{"compound": "Bi2AgSe3Cl (010)", "space_group": "No. 11", "system": "10.2 Å film", "method": "DFT (PBEsol)", "ionization potential (IP) [eV]": 5.10}
{"compound": "scandium manganese aluminum sulfide (ScMnAlS4)", "space_group": "No. 74", "system": "neutral missing Sc atom, 28-atom cell, from the pure elements", "method": "MACE-MPA-0 (machine-learned potential)", "E_f [eV]": 5.31}
{"compound": "intermetallic Hf3Ti5Co4Au4", "space_group": "No. 8", "method": "r2SCAN meta-GGA", "E_form [eV per atom]": -0.35}
{"compound": "intermetallic WRh2Cu", "system": "(100)-cut slab, about 8 Å thick ({110} on the underlying tetragonal axes), with Ni for the outermost Cu", "method": "DFT (PBEsol)", "electron work function [eV]": 4.96}
{"compound": "double perovskite strontium aluminum tantalate", "system": "Mn substituting for Al, 1 in 4", "method": "DFT (PBEsol)", "remark": "doubtful: the cell isn't fully relaxed", "ΔE_sub [eV]": 4.24}
{"compound": "intermetallic La2Ir (10-10)", "space_group": "No. 164", "system": "10.9 Å film", "method": "vdW-DF", "electron work function [eV]": 1.82}
{"compound": "Ga3BNAs3 (010)", "space_group": "No. 8", "system": "7.3 Å film", "method": "r2SCAN+rVV10", "remark": "doubtful: it includes the strain energy of another functional's geometry", "specific surface energy [J/m^2]": 0.47}
{"compound": "MgLa2GeO6", "space_group": "R-3", "method": "r2SCAN meta-GGA", "lattice constant a [Å]": 5.519, "lattice parameter c [Å]": 13.33}
{"compound": "strontium iridium silicide (SrIrSi)", "space_group": "No. 129", "system": "neutral missing Sr atom, 24-atom cell, from the pure elements", "method": "optB88-vdW", "E_f [eV]": 2.42}
{"compound": "CoSrAsO6 (11-20)", "space_group": "No. 149", "system": "9.7 Å film", "method": "GAM", "remark": "doubtful: it includes the strain energy of another functional's geometry", "specific surface energy [J/m^2]": 0.55}
{"compound": "YScAgCu", "space_group": "P4mm", "system": "(110) surface, 11.9 Å film", "method": "mTASK", "electron work function [eV]": 2.72}
{"compound": "intermetallic TiNb5Mo6", "space_group": "No. 71", "method": "HSE06 hybrid DFT", "remark": "doubtful: it includes the strain energy of another functional's geometry", "E_form [eV per atom]": -0.11}
{"compound": "Ag2FeSnS4", "space_group": "Fmm2", "system": "Bi substituting for Sn, 1 in 4", "method": "r2SCAN meta-GGA", "remark": "doubtful: it includes the strain energy of another functional's geometry", "ΔE_sub [eV]": 0.88}
{"compound": "barium strontium zirconium oxide (BaSrZr2O6)", "space_group": "No. 44", "method": "vdW-DF-cx", "electron effective mass [m_0]": 0.64}
{"compound": "Sr4Li4CuAg3O8", "space_group": "Pm", "method": "HSE06 hybrid DFT", "remark": "doubtful: the cell and its end members may not have kept one structure", "enthalpy of mixing ΔH_mix from the P-4m2 end members SrLiCuO2 and SrLiAgO2 [meV/atom]": -4.985}
{"compound": "MoW2S4Te2", "space_group": "No. 8", "system": "atomically thin sheet, 1 layer", "method": "r2SCAN+rVV10", "theoretical band-gap energy [eV]": 1.65}
{"compound": "MnB", "space_group": "Cmcm", "system": "Be substituting for Mn, 1 in 12", "method": "SevenNet-0 (machine-learned potential)", "ΔE_sub [eV]": 0.37}
{"compound": "intermetallic MoCuAl4", "space_group": "No. 139", "system": "Cd substituting for Al, 1 in 16", "method": "HISS", "density of states within about 0.4 eV of the Fermi energy [states/eV per atom]": 0.124}
{"compound": "Al2In5N2P5", "space_group": "No. 44", "system": "neutral missing P atom (site 5 of 5), 28-atom cell, from the pure elements", "method": "DFT-LDA", "remark": "doubtful: it includes the strain energy of another functional's geometry", "E_f [eV]": 2.15}
{"compound": "Y6PtZn5", "space_group": "Cmmm", "method": "DFT (PBEsol)", "lowest zone-centre optic mode frequency (negative when imaginary) [cm^-1]": 47.67}
{"compound": "Mg3Y3PdCuAl", "space_group": "P3", "system": "neutral Al-on-Y antisite, 27-atom cell, from the pure elements", "method": "DFT (PBEsol)", "E_f [eV]": 0.92}
{"compound": "intermetallic Ni6Cu4Sn3Bi", "space_group": "No. 8", "system": "Sb substituting for Sn (8-fold site), 1 in 9", "method": "DFT (PBEsol)", "density of states within about 0.4 eV of the Fermi energy [states/eV per atom]": 0.551}
{"compound": "intermetallic La3RhIn3Sn2", "space_group": "No. 157", "system": "neutral interstitial He atom, 27-atom cell", "method": "GAM", "density of states within about 0.4 eV of the Fermi energy [states/eV per atom]": 0.635}
{"compound": "TaSrNO2", "space_group": "No. 6", "system": "neutral missing O atom (site 2 of 6), 30-atom cell", "experiment": "undoped TaSrNO2 (tetragonal perovskite, I4/mcm): band gap = 2.1 eV (powder, diffuse reflectance)", "method": "r2SCAN meta-GGA", "theoretical largest Eg near the Fermi energy [eV]": 0.720, "theoretical gap between the highest occupied and lowest unoccupied levels [eV]": 0.335}